formula  symmetry  system  measured  method  result
MgO10Pd2Zn7  Pmm2  -  -  r2SCAN  average volume per atom 12 Å3/atom
RaNiSe3  P63/mmc  -  -  r2SCAN+rVV10  net magnetization 0.0 μB/atom
CMo2N3Ti2  P6_3/mmc  spin-orbit: if heavy  -  linear response in r2SCAN  dimensionless e-ph coupling constant 0.44
BiO6PbYZr  R3  -  -  r2SCAN+rVV10  formation energy per atom -2.7 eV atom⁻¹
ordered BeTe0.5Se0.5  I-42d  -  -  r2SCAN  electronic contribution to the dielectric constant from r2SCAN 6.32
rutile tin(IV) oxide  P4_2/mnm  temperature: 300, mass of: Sn, mass: 72.6  -  Boltzmann equation in the hybrid HSE06, with Sn's mass set to 72.6  wave-like tunneling fraction of κL at 300 K from the HSE06 Boltzmann transport equation with one element's atomic mass altered 0.41 %; four-phonon scattering fraction for heat-carrying phonons at 300 K (BTE, HSE06, one element's mass changed) 3.6 %; median mean free path for heat conduction at 300 K from the phonon Boltzmann equation with HSE06 and a modified mass for one element 75.4 nm; a-axis phonon thermal conductivity κph at T = 300 K from HSE06 Boltzmann transport with one element's mass artificially changed 42.36 W/(m·K); κL along b at 300 K (BTE, HSE06, one element's mass modified) 42.36 W/(m·K); c-axis lattice thermal conductivity κl at T = 300 K from Boltzmann transport with the HSE06 hybrid functional and a modified mass for one element 66.44 W/(m·K)
CsO5V2  P2_1/c  -  -  r2SCAN+U  maximum local moment m_max 0.67 Bohr magnetons; magnetisation μ0M 0.00 T; lowest energy among non-FM spin configurations, referenced to FM -1 meV per magnetic atom
Bi2Sb2Sn  P-3m1  non-spin-polarized  -  r2SCAN+rVV10  formation energy per atom 0.0 eV atom⁻¹
NF3·HF  Cm  -  -  the Bethe-Salpeter equation for an X-ray absorption spectrum (on r2SCAN's bands)  BSE-calculated cross-section σ at the first peak of the nitrogen K-edge NEXAFS spectrum 10.32 Mb
AuBa6In7O16  I-42d  -  -  r2SCAN  ρ 5.27 g/cc; energy above the lowest-energy combination of other phases 91 meV atom⁻¹; atomization energy per atom 4.69 eV atom⁻¹
tristrontium tungstate (Sr3WO6)  R-3c  -  -  r2SCAN  ρ 5.80 g/cc; energy above the lowest-energy combination of other phases 31 meV atom⁻¹; atomization energy per atom 6.00 eV atom⁻¹
ordered W0.5Mo0.5Te2  P-6m2  temperature: 900, bands: hse06, carriers: electrons, doping: 19  -  r2SCAN's bands fitted to HSE06's (with spin-orbit coupling)  energy gap Eg of the band structure used, at the HSE06+SOC level 0.94 eV
As4Sn11  F-43m  -  -  r2SCAN+rVV10  formation energy per atom 0.0 eV atom⁻¹
rock-salt sodium fluoride  Fm-3m  -  density = 2785 kg/m³ (rock salt), cohesive energy = 760 kJ/mol, or 3.94 eV per atom (atomization energy of the solid, per formula unit)  r2SCAN  ρ 2.88 g/cc; energy above the lowest-energy combination of other phases -623 meV atom⁻¹; atomization energy per atom 3.93 eV atom⁻¹
LuVNi2SnSi  P-4m2  temperature: 300  -  Boltzmann equation in PET-MAD, on a structure that the potential relaxed and DFT didn't  direction-averaged lattice thermal conductivity at 300 K from the phonon BTE with a machine-learning interatomic potential 9.99 W/(m·K); largest eigenvalue of the κl tensor at 300 K (MLIP + BTE) 10.56 W/(m·K); lattice thermal conductivity along the least conductive direction at 300 K (BTE, machine-learned potential) 8.84 W/(m·K); MLIP-based Boltzmann-transport lattice thermal conductivity anisotropy (highest/lowest direction) at 300 K 1.19; isotropic average of κl at 300 K in the absence of isotopic disorder (MLFF-based Boltzmann transport calculation) 10.13 W/(m·K); phonon ⟨Γ/ω⟩ at 300 K (MLIP, BTE) 0.94 %
Cs2LiO4V  Cmc2_1  (010) facet  -  r2SCAN  surface energy 0.2 J m⁻²
HfLi2MgN8Y2Zr3  P3m1  -  -  r2SCAN  shear modulus G 138 GPa; Young modulus 331 GPa
BaNi2P8  I4/mmm  -  -  r2SCAN  highest Γ-point phonon frequency without LO–TO splitting 521 1/cm; min. optical phonon freq. -344 1/cm
CMoNTa  P3m1  (10-11) facet  -  r2SCAN  surface energy 3.2 J m⁻²
Cs2HgSiTe4  C2/c  -  -  r2SCAN  electronic contribution to the dielectric constant from r2SCAN 5.81
Ga2Te5  C2/m  temperature: 600, bands: hse06, carriers: holes, doping: 19  -  AMSET without the carriers' screening of phonons (r2SCAN's bands fitted to HSE06's, with spin-orbit coupling)  μh (AMSET, 600 K) 21 cm² V⁻¹ s⁻¹; hole mobility μh at 600 K along the second-highest-mobility axis (AMSET) 19 cm² V⁻¹ s⁻¹; relative contribution of polar optical phonons to hole scattering in the pure crystal at 600 K 91 %; polar optical phonon scattering rate of holes in the pure crystal at 600 K 149.7 per ps; hole mobility at p = 10¹⁹ cm⁻³ and 600 K (AMSET) 19 cm² V⁻¹ s⁻¹; AMSET-predicted p-type electrical conductivity at a carrier density of 10¹⁹ cm⁻³ and T = 600 K 30 S/cm
AgGa3  R-3m  -  -  r2SCAN  shear modulus G 19 GPa; Young modulus 51 GPa
infinite-layer LaNiO2  -  -  -  r2SCAN  luminous transmittance in daylight (10 nm film) 66 %; plasmonic figure of merit −ε′/ε″ at 633 nm 0.00; R(633 nm) 23 %; variation of reflectance R with polarisation at 633 nm 2 points; a* − b* 10
Al2Sb6Sr5  Pbam  temperature: 300, bands: hse06, carriers: electrons, doping: 19  -  AMSET without the carriers' screening of phonons (r2SCAN's bands fitted to HSE06's, with spin-orbit coupling)  S (AMSET, ne = 10¹⁹ cm⁻³, T = 300 K) -250 μV K⁻¹; peak n-type thermoelectric power factor S²σ at 300 K from AMSET 8.4 μW/(cm K²); n-type PF_max at 300 K (AMSET, best axis) 12.5 μW/(cm K²); n-type power factor anisotropy at 300 K (AMSET, best-axis peak over worst-axis value at the same doping) 39.2; zT_max (n-type, 300 K, assumed κ_lat) 0.22
α-cadmium diphosphide  -  -  CdP2 (P43212): band gap = 2.02 eV (single crystal, 293 K)  HSE06  computed minimum direct energy gap 2.46 eV
rucklidgeite (PbBi2Te4)  R-3m  -  -  r2SCAN  ε∞ 24.63
F5Hg2Po  P4_12_12  -  -  r2SCAN  minimum plasma frequency over polarization directions 0.03 eV; principal plasma energy ratio ħω_p,mid/ħω_p,max 1; solar absorptance of a flat surface 54 %; luminous transmittance in daylight (10 nm film) 98 %; plasmonic figure of merit −ε′/ε″ at 633 nm 0.00; R(633 nm) 55 %
InAl3N4  P-43m  temperature: 300  -  Boltzmann equation in the hybrid HSE06  average lattice thermal conductivity at 300 K (HSE06) 103.0 W/(m·K); HSE06-BTE phonon thermal conductivity at 300 K, minimised over all directions 103.14 W/(m·K); max-to-min anisotropy ratio of the phonon thermal conductivity at 300 K from HSE06 BTE calculations 1.00; mean frequency-normalised phonon linewidth at 300 K from HSE06 Boltzmann transport 0.20 %; coherence (tunnelling) conductivity normalised to total κL at 300 K (HSE06 + BTE) 1.00 %
AgAlBe2O4  R-3m  temperature: 300  -  Boltzmann equation in PET-MAD, on a structure that the potential relaxed and DFT didn't  direction-averaged lattice thermal conductivity at 300 K from the phonon BTE with a machine-learning interatomic potential 64.15 W/(m·K); largest eigenvalue of the κl tensor at 300 K (MLIP + BTE) 86.49 W/(m·K); lattice thermal conductivity along the least conductive direction at 300 K (BTE, machine-learned potential) 19.47 W/(m·K); MLIP-based Boltzmann-transport lattice thermal conductivity anisotropy (highest/lowest direction) at 300 K 4.44; isotropic average of κl at 300 K in the absence of isotopic disorder (MLFF-based Boltzmann transport calculation) 66.00 W/(m·K); phonon ⟨Γ/ω⟩ at 300 K (MLIP, BTE) 0.48 %
Nb3O6Zr  P6_322  -  -  r2SCAN  net magnetization 0.0 μB/atom
AgBS2  I-42d  -  -  ensemble Monte Carlo (on r2SCAN's valleys corrected by HSE06)  relative decrease in electron velocity between the peak-velocity field and twice that field 24 %; maximum electron drift velocity 1.67 10⁷ cm/s; field E at which electron vd reaches 90% of v_max 59 kV/cm; longitudinal electron mobility (∥ E, Monte Carlo) 420 cm² V⁻¹ s⁻¹; electron peak-velocity field 83 kV/cm; mean electron energy ⟨E⟩ (F = 100 kV/cm) 0.330 eV
B6O13Zn4  I-43m  temperature: 300  -  Boltzmann equation in r2SCAN  average relative linewidth ⟨Γ/ω⟩ at 300 K from the r2SCAN phonon Boltzmann equation 0.85 %